[rVV10] rhombohedral SbI3 (R-3, No. 148): unit-cell parameter a = 7.509 Å, unit-cell parameter c = 20.536 Å [experimental value: a = 7.466, c = 20.89 Å (BiI3 type, rhombohedral, hexagonal axes)]
[vdW-DF-cx] C14 HfAl2: unit-cell parameter a = 5.223 Å, unit-cell parameter c = 8.647 Å [experimental value: a = 5.25, c = 8.68 Å]
[GGA-PBE] α-MnSO4: unit-cell parameter a = 5.332 Å, b-axis length = 8.195 Å, unit-cell parameter c = 6.920 Å [experimental value: a = 5.267, b = 8.046, c = 6.848 Å (diffraction, on the paper's own axes)]
[vdW-DF2] LaVO4 (P21/c): unit-cell parameter a = 6.910 Å, b-axis length = 7.445 Å, unit-cell parameter c = 8.603 Å, crystallographic angle β = 126.00 degrees [experimental value: b = 7.276, c = 6.724 Å (monoclinic monazite, 300 K, P21/n setting, powder XRD, on the paper's own axes)]
[B3LYP] CsGdHgSe3 (Cmcm, No. 63): unit-cell parameter a = 4.419 Å, b-axis length = 16.578 Å, unit-cell parameter c = 11.440 Å [experimental value: a = 4.238, b = 15.73, c = 11.011 Å (153 K, diffraction, on the paper's own axes)]
[SCAN] HfMo2 (Fd-3m, No. 227): unit-cell parameter a = 7.510 Å [experimental value: a = 7.577 Å (diffraction)]
[GGA-PBE] Ca12Al14O33 (I-4): unit-cell parameter a = 12.109 Å, unit-cell parameter c = 12.005 Å
[BLYP] ThSi (Pnma, No. 62): unit-cell parameter a = 7.982 Å, b-axis length = 4.343 Å, unit-cell parameter c = 5.990 Å [experimental value: a = 7.88, b = 4.15, c = 5.89 Å (diffraction, on the paper's own axes)]
[rVV10] zircon-type CeVO4: unit-cell parameter a = 7.382 Å, unit-cell parameter c = 6.527 Å [experimental value: a = 7.383, c = 6.485 Å (zircon)]
[r2SCAN+D4] monoclinic MoO2: unit-cell parameter a = 5.526 Å, b-axis length = 4.864 Å, unit-cell parameter c = 5.626 Å, crystallographic angle β = 120.21 degrees [experimental value: a = 5.618, b = 4.867, c = 5.637 Å (monoclinic, powder XRD, on the paper's own axes)]
[vdW-DF-cx] MoSi2-type OsAl2: unit-cell parameter a = 3.164 Å, unit-cell parameter c = 8.311 Å [experimental value: a = 3.162, c = 8.302 Å (MoSi2 type)]
[r2SCAN+D3] Sr2SnSe5 (P21212): unit-cell parameter a = 12.103 Å, b-axis length = 16.561 Å, unit-cell parameter c = 8.604 Å [experimental value: a = 12.057, b = 16.583, c = 8.639 Å (293 K, diffraction, on the paper's own axes)]
[HSE06+D3] perovskite CsCaCl3: unit-cell parameter a = 5.353 Å [experimental value: a = 5.399 Å (cubic perovskite, 260 K, neutron powder diffraction)]
[r²SCAN] cubic TiBr4: unit-cell parameter a = 11.584 Å [experimental value: a = 11.27 Å (D1_1 (SnI4 type), diffraction)]
[PBE+D3] Na2B8O13 (P21/c, No. 14): unit-cell parameter a = 8.429 Å, b-axis length = 17.875 Å, unit-cell parameter c = 6.542 Å, crystallographic angle β = 96.07 degrees
[vdW-DF3-opt2] Ta5Ge3 (I4/mcm, No. 140): unit-cell parameter a = 6.628 Å, unit-cell parameter c = 12.010 Å [experimental value: a = 6.599, c = 12.01 Å (α)]
[r²SCAN] perovskite BaZrS3: unit-cell parameter a = 7.140 Å, b-axis length = 10.044 Å, unit-cell parameter c = 7.043 Å [experimental value: a = 7.056, b = 9.962, c = 6.996 Å (distorted perovskite (GdFeO3 type), single crystal, 100 K, Pnma setting, single-crystal X-ray diffraction, on the paper's own axes)]
[GGA-PBEsol] defect chalcopyrite HgIn2Te4: unit-cell parameter a = 6.232 Å, unit-cell parameter c = 12.398 Å [experimental value: a = 6.186, c = 12.37 Å (defect chalcopyrite, 298 K, structure assignment uncertain)]
[SCAN] cassiterite (SnO2): unit-cell parameter a = 4.756 Å, unit-cell parameter c = 3.198 Å [experimental value: a = 4.737, c = 3.186 Å (rutile, low temperature)]
[r²SCAN] L12 Zr3Al: unit-cell parameter a = 4.377 Å [experimental value: a = 4.373 Å (L1_2)]
[vdW-DF-cx] spinel CuRh2S4: unit-cell parameter a = 9.759 Å [experimental value: a = 9.72 Å (spinel)]
[optB86b-vdW] Ir: unit-cell parameter a = 3.853 Å [experimental value: a = 3.823 Å (fcc)]
[B3LYP] LaOBr (P4/nmm, No. 129) (remark: it relaxed far from the starting structure): unit-cell parameter a = 4.110 Å, unit-cell parameter c = 12.106 Å [experimental value: a = 4.145, c = 7.359 Å (PbFCl type)]
[HSE06+D3] BaFe2Se3 (Pnma, No. 62): unit-cell parameter a = 11.933 Å, b-axis length = 5.375 Å, unit-cell parameter c = 9.065 Å [experimental value: a = 12, b = 5.471, c = 9.216 Å (300 K, diffraction, on the paper's own axes)]